First-principles data

gold / LDA / average DOS within approximately ±0.2 eV of the Fermi level 0.281 states/eV per atom / mean Fermi speed 13.45 10⁵ m/s / Voigt–Reuss–Hill shear modulus 25.06 GPa / Young's modulus (Voigt–Reuss–Hill average) 72.08 GPa / second-order elastic constant C11 211.7 GPa / second-order elastic constant C12 184.0 GPa [lab value: shear modulus 28.2 GPa (polycrystal), Young's modulus 78 GPa (293 K), C11 191 GPa (cubic, single crystal, 298 K, adiabatic), C12 163.1 GPa (single crystal, 300 K, adiabatic)]
orthorhombic Hf3NbO8 (Pmm2, orthorhombic) / PBEsol / ρ 9.804 g/cm³ / average nearest-neighbor distance 2.048 Å / cell parameter a 3.551 Å / b 7.088 Å / c 5.089 Å / average Nb-site bond length (4 nearest neighbors) 2.034 Å
Ni2GeSi (Pmn21), +2.4% uniaxial strain along [001] / PBE / longest Ge–X distance (X = first-shell neighbor) 2.761 Å / mean transverse normal strain -0.730 %
CaFeSi2O6 (C2/c) / r²SCAN / magnetic moment 0.4 μ_B/atom
MnCoNi (I4mm) / PBEsol (remark: doubtful) / volume 10 Å3/atom
orthorhombic WVMo2O8 (Pmmm, orthorhombic) / PBE / volume 11 Å3/atom
rock-salt lead sulfide, 2 GPa / PBE / calculated E_g^dir 0.383 eV [lab value: PbS (rocksalt, Fm-3m) at ambient pressure: smallest direct gap 0.41 eV (300 K, direct)]
orthorhombic CoAg (Pmma, orthorhombic) / PBE / magnetic moment 0.9 μ_B/atom
hexagonal CrNb3S6 (P6322, hexagonal), under biaxial strain of +1.5% in the (10-10) plane / PBEsol / c 12.06 Å / ρ 5.056 g/cm³ / average nearest-neighbor distance 2.410 Å / d_min(S–first shell) 2.385 Å / longest S–X distance (X = first-shell neighbor) 2.497 Å / out-of-plane strain normal to (10-10) -0.627 % [lab value: unstrained CrNb3S6 (hexagonal Nb3CoS6 type, P6322): a = 5.741, c = 12.101 Å (powder x-ray diffraction)]
fluorite-type SiO2 (Fm-3m) / r²SCAN (remark: doubtful: it includes the strain energy of another functional's geometry) / formation energy from the elements -1.6 eV per atom [lab value: SiO2 (alpha, P3121): formation enthalpy -910.94 kJ/mol (298 K)]
tetragonal Ca2MnFeSi2 (P-4m2, tetragonal), under +4.5% shear between [001] and [100] / PBEsol / magnetic moment 0.5 μ_B/atom
monoclinic HfTiV2Si4 (Pm, monoclinic) / r2SCAN+rVV10 / average DOS within approximately ±0.2 eV of the Fermi level 0.565 states/eV per atom
B2 InRh / AM05 / volume 16 Å3/atom [lab value: volume 16.32 Å³/atom (diffraction)]
Nb2WMoSe8 (Pmm2), +1% biaxial strain in the (010) plane / r²SCAN / average DOS within approximately ±0.4 eV of the Fermi level 0.484 states/eV per atom
tetragonal PbVO2S (P4/mmm, tetragonal), 9 GPa / PBE / volume strain ε_V -6.860 %
tetragonal LaInN2 (P4/mmm, tetragonal), 12 GPa / PBEsol (remark: doubtful) / mean Fermi speed 3.298 10⁵ m/s